[GGA-PBE] monoclinic zirconium titanate (ZrTiO4) [Pc, monoclinic], uniaxial strain ε = +0.75% along [100] (remark: doubtful): direction-averaged hole mass m_h (harmonic mean) = 2.776 m0
[GGA-PBE] HfCO4 [Cc]: average volume per atom = 14.7 Å³/atom
[GGA-PBEsol] tetragonal Cu2CoSiTe4 [I-42m, tetragonal] (remark: not the ground state): D(E) averaged from about 0.2 eV below to about 0.2 eV above E_F = 0.617 states/eV per atom, spin polarization P close to the Fermi level = -46.91 %, max. atomic spin moment m_s = 1.833 μB
[r²SCAN+D3(BJ)] trigonal SnGeSSe3 [P3m1, trigonal], under biaxial strain of -0.8% in the (0001) plane: average volume per atom = 23.5 Å³/atom
[HSE03] 2H delafossite copper gallium oxide: calculated minimum direct band gap = 3.531 eV; vs observed: CuGaO2 (Pna21): band gap 1.47 eV (powder, diffuse reflectance absorption edge)
[GGA-PBE] T′-praseodymium cuprate [I4/mmm, tetragonal], under biaxial strain of +0.5% in the (001) plane: D(E) averaged from about 0.2 eV below to about 0.2 eV above E_F = 1.744 states/eV per atom, spin polarization P close to the Fermi level = 95.52 %, max. atomic spin moment m_s = 1.714 μB, strain energy = 0.615 meV/atom, average in-plane stress (σ_xx + σ_yy)/2 (tensile > 0) = 1.826 GPa; vs observed: unstrained Pr2CuO4 (I4/mmm): ordered moment 0.45 μB (single crystal, for Cu, 20 K, single-crystal neutron diffraction)
[GGA-PBE] Fe2Ni [P-3m1], -3.6% biaxial strain in the (0001) plane, other dimensions held: D(E) averaged from about 0.2 eV below to about 0.2 eV above E_F = 1.279 states/eV per atom, ⟨v_F⟩ = 2.731 10⁵ m/s, spin polarization P close to the Fermi level = -38.45 %, max. atomic spin moment m_s = 2.362 μB, strain energy = 47.23 meV/atom, average in-plane stress (σ_xx + σ_yy)/2 (tensile > 0) = -19.13 GPa
[r²SCAN] monoclinic In2AlN3 [C2/m, monoclinic], with the lattice vectors of Y2AlN3: average nearest-neighbor distance = 2.187 Å, average In-site bond length (6 nearest neighbors) = 2.382 Å
[HSE06@PBE] In2Ga5AlN8 [P3m1]: calculated minimum direct band gap = 1.565 eV
[PET-OMat-S (machine-learned potential)] WMo3Te8 [P-6m2] (remark: doubtful: it includes the strain energy of another functional's geometry): enthalpy of formation = -0.22 eV/atom
[MACE-MPA-0 (machine-learned potential)] CuAl5 [R-3c]: bulk modulus = 81 GPa
[GGA-PBE] HgPSe2S, two-dimensional (2D) nanosheet: electron affinity = 4.32 eV